Relaxed structures from a DFT study of interstitial Cl in BN (F-43m)

They can include metastable forms and reference structures, such as a clean host or a free molecule. Learned potentials proposed many of the starting structures, and made any amorphous part.

A periodic cell (B64ClN64, charge -1), relaxed in r2SCAN with forces of up to 0.58 eV/Å left:
129
Lattice="-7.2194 0 7.2194 0 7.2194 7.2194 -7.2194 7.2194 0" pbc="T T T"
B -3.573 1.794 1.792
B -5.358 3.597 1.796
B -8.999 7.206 1.796
B -5.41 7.195 1.786
N -2.673 2.695 2.696
N -4.469 4.505 2.692
N -6.298 6.296 2.696
N -8.099 8.105 2.696
B -5.346 1.794 3.605
B -3.571 3.601 3.599
B -9.007 5.389 3.622
B -5.365 5.415 3.608
B -10.793 7.199 3.603
B -7.205 7.191 3.608
B -3.644 7.17 3.593
B -8.998 9.007 3.601
B -5.433 9.007 3.598
B -7.098 3.712 3.691
N -4.455 2.702 4.512
N -2.671 4.504 4.501
N -6.203 4.568 4.523
N -8.096 6.294 4.512
N -4.5 6.291 4.499
N -9.894 8.104 4.505
N -6.309 8.099 4.505
N -8.099 9.913 4.504
B -5.342 3.618 5.428
B -10.795 5.391 5.406
B -3.575 5.409 5.405
B -12.58 7.205 5.408
B -8.997 7.189 5.41
B -5.402 7.198 5.416
B -10.789 9.008 5.413
B -7.203 9.005 5.413
B -8.996 10.817 5.41
B -5.424 10.824 5.414
B -7.098 1.881 5.524
B -7.187 5.401 5.46
B -3.688 8.979 5.465
N -4.454 4.512 6.321
N -9.898 6.292 6.301
N -6.266 6.319 6.315
N -2.675 6.311 6.306
N -11.688 8.102 6.313
N -8.096 8.1 6.311
N -4.534 8.094 6.337
N -9.89 9.913 6.316
N -6.309 9.916 6.319
N -8.101 11.722 6.313
N -6.203 2.715 6.377
N -8.001 4.585 6.393
B -9.006 1.811 7.2
B -10.795 3.595 7.203
B -7.19 3.649 7.211
B -8.952 5.366 7.177
B -5.375 5.407 7.219
B -10.798 7.191 7.203
B -7.182 7.188 7.202
B -3.582 7.208 7.215
B -12.584 9.017 7.226
B -9.002 8.994 7.22
B -5.385 9.008 7.21
B -10.794 10.815 7.22
B -7.202 10.814 7.225
B -8.999 12.625 7.216
N -8.097 2.702 8.105
N -9.897 4.493 8.1
N -6.266 4.504 8.128
N -11.713 6.295 8.105
N -8.097 6.27 8.08
N -4.464 6.303 8.113
N -13.518 8.107 8.104
N -9.913 8.096 8.107
N -6.239 8.097 8.074
N -2.676 8.109 8.109
N -11.719 9.91 8.1
N -8.1 9.89 8.131
N -4.477 9.914 8.106
N -9.892 11.716 8.122
N -6.295 11.713 8.119
N -8.097 13.522 8.112
B -9.006 7.136 8.948
B -7.123 8.96 8.93
B -8.998 3.599 9
B -10.797 5.392 9.002
B -7.182 5.389 8.998
B -5.356 7.197 9.009
B -14.425 9.015 9.004
B -10.866 9.002 8.983
B -12.622 10.825 9.009
B -9.021 10.791 9.049
B -10.802 12.623 9.02
B -7.198 12.61 9.026
N -7.952 7.85 9.662
N -10.12 9.972 9.84
N -8.097 4.502 9.91
N -9.91 6.297 9.904
N -6.24 6.264 9.907
N -11.75 8.092 9.903
N -4.461 8.104 9.912
N -13.531 9.917 9.909
N -6.217 9.923 9.909
N -11.752 11.747 9.904
N -9.895 13.52 9.917
N -8.094 11.703 9.951
B -9.001 5.407 10.808
B -7.122 7.116 10.771
Cl -8.152 9.023 10.834
B -14.424 10.821 10.818
B -10.909 10.875 10.79
B -12.604 12.62 10.818
B -9.718 9.291 11.101
N -8.1 6.322 11.698
N -6.217 8.1 11.734
N -11.796 9.919 11.729
N -13.529 11.732 11.723
N -9.959 11.731 11.681
N -11.697 13.516 11.724
N -10.117 8.03 11.78
N -7.828 10.216 12.023
B -9.303 10.455 12.266
B -9.022 7.237 12.604
B -14.424 12.633 12.625
N -8.094 8.143 13.511
N -9.96 9.872 13.54
N -11.718 11.716 13.526
N -13.515 13.528 13.521
B -12.615 12.618 14.429
B -14.418 14.433 14.422

A periodic cell (B64ClN64, charge +1), relaxed in r2SCAN with forces of up to 0.85 eV/Å left:
129
Lattice="-7.2194 0 7.2194 0 7.2194 7.2194 -7.2194 7.2194 0" pbc="T T T"
B -1.797 1.799 0.038
B -3.599 3.603 0.041
B -5.421 5.425 0.042
B -7.228 7.229 0.035
B -3.605 1.805 1.824
B -5.415 3.61 1.827
B -1.801 3.606 1.824
B -7.222 5.42 1.825
B -3.607 5.417 1.827
B -9.026 7.218 1.817
B -5.418 7.226 1.824
B -7.22 9.024 1.814
N -2.704 2.706 2.723
N -4.513 4.515 2.721
N -6.317 6.321 2.72
N -8.123 8.12 2.719
B -3.627 0.002 3.626
B -5.416 1.807 3.624
B -7.219 3.608 3.626
B -3.609 3.611 3.62
B -0.006 3.628 3.626
B -9.023 5.399 3.624
B -5.416 5.418 3.623
B -1.805 5.42 3.626
B -7.221 7.222 3.619
B -3.604 7.221 3.627
B -9.021 9.022 3.619
B -5.397 9.019 3.625
N -4.511 2.704 4.518
N -6.321 4.512 4.518
N -2.702 4.512 4.517
N -8.132 6.319 4.513
N -4.511 6.324 4.518
N -9.925 8.112 4.513
N -6.317 8.135 4.514
N -8.11 9.927 4.515
B -7.221 1.802 5.431
B -5.418 3.606 5.415
B -7.227 5.419 5.413
B -3.603 5.421 5.415
B -9.023 7.221 5.426
B -5.416 7.229 5.415
B -1.801 7.222 5.433
B -10.826 9.017 5.414
B -7.22 9.024 5.427
B -9.016 10.829 5.416
B -8.976 3.603 5.491
B -10.813 5.431 5.502
B -12.642 7.269 5.492
B -3.597 8.972 5.501
B -5.43 10.815 5.521
B -7.274 12.649 5.502
N -6.327 2.699 6.309
N -8.121 4.516 6.33
N -4.51 4.514 6.306
N -6.33 6.334 6.295
N -2.697 6.328 6.311
N -11.729 8.123 6.333
N -8.123 8.123 6.326
N -4.514 8.12 6.336
N -9.911 9.913 6.295
N -8.124 11.73 6.338
N -9.917 6.327 6.354
N -6.327 9.918 6.358
B -7.257 3.609 7.189
B -3.582 3.589 7.167
B -9.017 5.416 7.248
B -5.436 5.443 7.165
B -10.828 7.227 7.249
B -7.221 7.223 7.228
B -3.607 7.257 7.193
B -12.636 8.988 7.191
B -9.022 9.024 7.229
B -8.989 12.637 7.194
B -5.415 9.017 7.251
B -7.227 10.83 7.253
N -6.4 4.511 8.018
N -4.504 6.404 8.025
N -11.733 9.847 8.021
N -9.844 11.74 8.027
N -8.121 2.707 8.135
N -9.92 4.514 8.146
N -11.731 6.324 8.147
N -8.116 6.322 8.14
N -13.539 8.123 8.135
N -9.922 8.128 8.141
N -6.321 8.117 8.142
N -2.706 8.121 8.139
N -8.127 9.923 8.143
N -4.512 9.923 8.145
N -6.321 11.734 8.147
N -8.123 13.539 8.138
B -5.485 3.543 8.731
B -3.53 5.498 8.768
B -7.224 5.396 9.024
B -9.023 7.22 9.041
B -5.392 7.226 9.025
B -10.847 9.02 9.025
B -7.218 9.025 9.042
B -9.019 10.851 9.025
N -11.728 11.753 9.122
N -8.116 4.517 9.941
N -9.923 6.322 9.942
N -11.726 8.129 9.941
N -8.12 8.122 9.943
N -4.513 8.118 9.94
N -6.319 9.925 9.943
N -13.508 9.958 9.905
N -8.127 11.73 9.94
N -9.969 13.497 9.92
N -6.308 6.311 9.956
N -9.93 9.933 9.956
Cl -11.815 11.639 10.539
B -7.238 7.24 10.857
B -9.002 9.004 10.857
B -5.622 5.641 11.137
B -10.598 10.619 11.136
N -8.126 6.326 11.754
N -9.917 8.118 11.757
N -6.322 8.127 11.752
N -8.117 9.92 11.754
N -9.843 11.71 11.85
N -11.695 9.833 11.87
N -13.631 11.768 11.872
N -11.753 13.62 11.851
N -8.122 8.124 13.557
N -9.91 9.913 13.586
N -11.73 11.734 13.58
N -13.549 13.553 13.587
